DFT results

crystal & space group & method & remark & result & measured \\
\hline
GaAlNP & #160 & DFT-PBE & - & elastic constant C$_{44}$ 52.04 GPa; Poisson's ratio (Hill) 0.304; empirical-model Hv 6.873 GPa; isotropic aggregate V$_P$ 6.617 km/s; aggregate shear-wave velocity V$_S$ 3.513 km/s; Debye characteristic temperature from elastic data 464.4 K & - \\
YSc4N5 & I4/mmm & PET-OMAD-S (machine-learned potential) & - & elastic constant C$_{44}$ 149.8 GPa & - \\
Mg$_4$CdS$_5$ & #119 & PET-OMAD-S+D3(BJ) (machine-learned potential) & - & elastic constant C$_{44}$ 24.38 GPa; Poisson's ratio (Hill) 0.378; isotropic aggregate V$_P$ 5.452 km/s; aggregate shear-wave velocity V$_S$ 2.414 km/s; Debye characteristic temperature from elastic data 288.3 K & - \\
PtCuAl$_3$ & #156 & EAM (force field) & doubtful: it relaxed to a cell whose proportions differ from the given one's by over 8% & elastic constant C$_{44}$ 21.77 GPa; Poisson's ratio (Hill) 0.431; isotropic aggregate V$_P$ 3.818 km/s; aggregate shear-wave velocity V$_S$ 1.329 km/s; Debye characteristic temperature from elastic data 179.3 K & - \\
InCu$_3$O$_2$ & #166 & SevenNet-0 (machine-learned potential) & doubtful: it relaxed to a cell whose proportions differ from the given one's by over 8% & elastic constant C$_{44}$ 7.54 GPa & - \\
InGaSb$_2$ & #156 & MACE-MPA-0 (machine-learned potential) & - & elastic constant C$_{44}$ 19.80 GPa; Poisson's ratio (Hill) 0.289; empirical-model Hv 3.292 GPa; isotropic aggregate V$_P$ 3.689 km/s; aggregate shear-wave velocity V$_S$ 2.009 km/s; Debye characteristic temperature from elastic data 208.2 K & - \\
Li$_3$ZnSn & #160 & SevenNet-0 (machine-learned potential) & - & elastic constant C$_{44}$ 6.00 GPa & - \\
IrCo2 & P-3m1 & MACE-MPA-0 (machine-learned potential) & - & elastic constant C$_{44}$ 114.2 GPa; Poisson's ratio (Hill) 0.274; isotropic aggregate V$_P$ 5.653 km/s; aggregate shear-wave velocity V$_S$ 3.152 km/s; Debye characteristic temperature from elastic data 450.9 K & - \\
In$_2$ScAlO$_6$ & #146 & MACE-MPA-0 (machine-learned potential) & - & elastic constant C$_{44}$ 78.67 GPa; highest phonon frequency at q = 0 for the cell used in the calculation 627.8 cm-1; Poisson's ratio (Hill) 0.295; isotropic aggregate V$_P$ 6.980 km/s; aggregate shear-wave velocity V$_S$ 3.767 km/s; Debye characteristic temperature from elastic data 553.0 K & - \\
CdHgZnS$_3$ & #156 & Stillinger-Weber (force field) & - & elastic constant C$_{44}$ 29.32 GPa; Poisson's ratio (Hill) 0.311; isotropic aggregate V$_P$ 4.650 km/s; aggregate shear-wave velocity V$_S$ 2.437 km/s; Debye characteristic temperature from elastic data 284.9 K & - \\
TiMoC & #156 & PET-OMat-S (machine-learned potential) & - & elastic constant C$_{44}$ 65.49 GPa & - \\
corundum-type diindium trisulfide & - & PET-OMat-S (machine-learned potential) & - & elastic constant C$_{44}$ 16.40 GPa; Poisson's ratio (Hill) 0.358; isotropic aggregate V$_P$ 4.583 km/s; aggregate shear-wave velocity V$_S$ 2.154 km/s; Debye characteristic temperature from elastic data 254.1 K & - \\
Fe$_7$CoNi$_6$ & #123 & EAM (force field) & - & elastic constant C$_{44}$ 100.4 GPa; Poisson's ratio (Hill) 0.337 & - \\
NiHfO3 & R-3 & DFT-r2SCAN & - & elastic constant C$_{44}$ 79.48 GPa; highest phonon frequency at q = 0 for the cell used in the calculation 675.2 cm-1; largest atomic spin magnetic moment 1.665 Bohr magnetons; Poisson's ratio (Hill) 0.317; isotropic aggregate V$_P$ 5.794 km/s; aggregate shear-wave velocity V$_S$ 2.998 km/s & - \\
Y$_3$Sc$_2$InN$_6$ & #156 & PET-OMat-S+D3(BJ) (machine-learned potential) & - & elastic constant C$_{44}$ 105.1 GPa & - \\
GaAl4N5 & R3m & MACE-MPA-0 (machine-learned potential) & - & elastic constant C$_{44}$ 97.31 GPa; Poisson's ratio (Hill) 0.257; empirical-model Hv 16.88 GPa & - \\
NiCuAl & #107 & MACE-MPA-0 (machine-learned potential) & - & elastic constant C$_{44}$ 101.8 GPa; Poisson's ratio (Hill) 0.381 & - \\
CoCu$_2$ & #139 & MACE-MPA-0 (machine-learned potential) & - & elastic constant C$_{44}$ 94.03 GPa; Poisson's ratio (Hill) 0.323; isotropic aggregate V$_P$ 5.051 km/s; aggregate shear-wave velocity V$_S$ 2.581 km/s; Debye characteristic temperature from elastic data 380.1 K & - \\
Zn$_2$SeTe & #115 & DFT (LDA) & - & elastic constant C$_{44}$ 37.67 GPa; Poisson's ratio (Hill) 0.304; isotropic aggregate V$_P$ 4.157 km/s; aggregate shear-wave velocity V$_S$ 2.206 km/s; Debye characteristic temperature from elastic data 253.8 K & - \\
In$_7$As$_6$Sb & #119 & PET-OMAD-S+D3(BJ) (machine-learned potential) & - & elastic constant C$_{44}$ 32.97 GPa; Poisson's ratio (Hill) 0.316; empirical-model Hv 3.623 GPa & - \\
Na$_4$MgTe$_2$Cl$_2$ & #139 & PET-OMat-S+D3(BJ) (machine-learned potential) & - & elastic constant C$_{44}$ 13.58 GPa; Poisson's ratio (Hill) 0.262; isotropic aggregate V$_P$ 4.106 km/s; aggregate shear-wave velocity V$_S$ 2.332 km/s; Debye characteristic temperature from elastic data 265.0 K & - \\
InGa$_3$Se$_3$S & #156 & SevenNet-0+D3(BJ) (machine-learned potential) & - & elastic constant C$_{44}$ 7.12 GPa & - \\
Ge$_7$C & #156 & PET-OMat-S (machine-learned potential) & - & elastic constant C$_{44}$ 40.83 GPa; Poisson's ratio (Hill) 0.229; empirical-model Hv 6.621 GPa; isotropic aggregate V$_P$ 4.907 km/s; aggregate shear-wave velocity V$_S$ 2.910 km/s; Debye characteristic temperature from elastic data 348.6 K & - \\
Ga$_2$TeSe & #156 & MACE-MPA-0+D3(BJ) (machine-learned potential) & - & elastic constant C$_{44}$ 13.95 GPa & - \\
SnGeSSe & #160 & PET-MAD-S 1.6 (machine-learned potential) & doubtful: it relaxed to a cell whose proportions differ from the given one's by over 8% & elastic constant C$_{44}$ 28.44 GPa; Poisson's ratio (Hill) 0.245; isotropic aggregate V$_P$ 3.100 km/s; aggregate shear-wave velocity V$_S$ 1.802 km/s; Debye characteristic temperature from elastic data 203.5 K & - \\
Hf$_2$N$_2$S & #194 & PET-OMAD-S (machine-learned potential) & - & elastic constant C$_{44}$ 77.20 GPa; Poisson's ratio (Hill) 0.310; isotropic aggregate V$_P$ 5.263 km/s; aggregate shear-wave velocity V$_S$ 2.760 km/s; Debye characteristic temperature from elastic data 382.3 K & - \\
alpha-lithium metagallate & - & DFT-PBE & - & elastic constant C$_{44}$ 44.75 GPa & - \\
CoNi$_3$Pd$_4$ & #166 & EAM (force field) & - & elastic constant C$_{44}$ 47.54 GPa; highest phonon frequency at q = 0 for the cell used in the calculation 261.4 cm-1; enthalpy of mixing ΔH$_{mix}$ from the R-3m end members CoPd and NiPd 0.408 meV per atom; Poisson's ratio (Hill) 0.355; isotropic aggregate V$_P$ 4.753 km/s; aggregate shear-wave velocity V$_S$ 2.254 km/s & - \\
HfTi$_2$N$_3$ & #164 & PET-OMAD-S (machine-learned potential) & - & elastic constant C$_{44}$ 192.2 GPa; Poisson's ratio (Hill) 0.247; isotropic aggregate V$_P$ 7.262 km/s; aggregate shear-wave velocity V$_S$ 4.207 km/s; Debye characteristic temperature from elastic data 644.7 K & - \\
CuGaSSe & #156 & PET-MAD-S 1.6 (machine-learned potential) & - & elastic constant C$_{44}$ 24.32 GPa; Poisson's ratio (Hill) 0.334; isotropic aggregate V$_P$ 4.596 km/s; aggregate shear-wave velocity V$_S$ 2.296 km/s; Debye characteristic temperature from elastic data 279.7 K & - \\
In2Ga2Se3Te & P3m1 & PBE+D3(BJ) & doubtful & elastic constant C$_{44}$ 9.26 GPa; Poisson's ratio (Hill) 0.297 & - \\
AgInTe$_2$ (silver indium ditelluride) & #115 & DFT-r2SCAN & - & elastic constant C$_{44}$ 19.07 GPa; Poisson's ratio (Hill) 0.350; isotropic aggregate V$_P$ 3.227 km/s; aggregate shear-wave velocity V$_S$ 1.548 km/s; Debye characteristic temperature from elastic data 159.9 K & AgInTe2 (I-42d): longitudinal speed of sound 3.125 km/s (polycrystal, 295 K, ultrasonic pulse-echo), Debye temperature 155.9 K (extrapolated to 0 K); AgInTe2 (diamond-like, I-42d): transverse speed of sound 1.516 km/s (ceramic, ultrasonic resonance interference) \\